UAl3 (Pm-3m): calculated and measured properties

Formation energy
- lab: -27.3 kcal/mol, or -0.296 eV/atom (formation enthalpy, 298 K)
- lab: -105.4 kJ/mol, or -0.2732 eV/atom (formation enthalpy, powder, 293 K, acid solution calorimetry)
- lab: -114.2 kJ/mol, or -0.2959 eV/atom (formation enthalpy, cubic, 298 K)
- lab: -108.4 kJ/mol, or -0.2808 eV/atom (formation enthalpy, 298 K, adiabatic calorimetry)
- calculated, AM05: -0.038 eV/atom
- calculated, B3LYP: -0.566 eV/atom
- calculated, PBE: -0.146 eV/atom
- calculated, PBE0: -0.523 eV/atom
- calculated, vdW-DF2: -0.37 eV/atom
- calculated, HSEsol: -0.398 eV/atom
- calculated, r2SCAN-L: -0.416 eV/atom
- calculated, PBEsol: -0.061 eV/atom
- calculated, r2SCAN: -0.284 eV/atom
- calculated, LDA: -0.016 eV/atom
- calculated, MS2: -0.097 eV/atom
- calculated, BEEF-vdW: -0.234 eV/atom
- calculated, vdW-DF3-opt2: -0.128 eV/atom
- calculated, HSE06: -0.475 eV/atom

Lattice constant a
- lab: 4.287 Å (cubic)
- calculated, AM05: 4.208 Å
- calculated, HSEsol: 4.262 Å
- calculated, rev-vdW-DF2: 4.262 Å
- calculated, HSE06: 4.29 Å
- calculated, vdW-DF2: 4.379 Å
- calculated, PBE: 4.273 Å
- calculated, LDA: 4.184 Å
- calculated, vdW-DF3-opt2: 4.257 Å
- calculated, r2SCAN+rVV10: 4.276 Å
- calculated, HSE06+D3: 4.215 Å
- calculated, r2SCAN: 4.282 Å
- calculated, PBEsol: 4.223 Å
- calculated, PBE0: 4.288 Å
- calculated, vdW-DF-cx: 4.246 Å

Band gap
- lab: 0 eV (a metal, no gap)
- calculated, PBE: 0.00 eV
- calculated, r2SCAN: 0.00 eV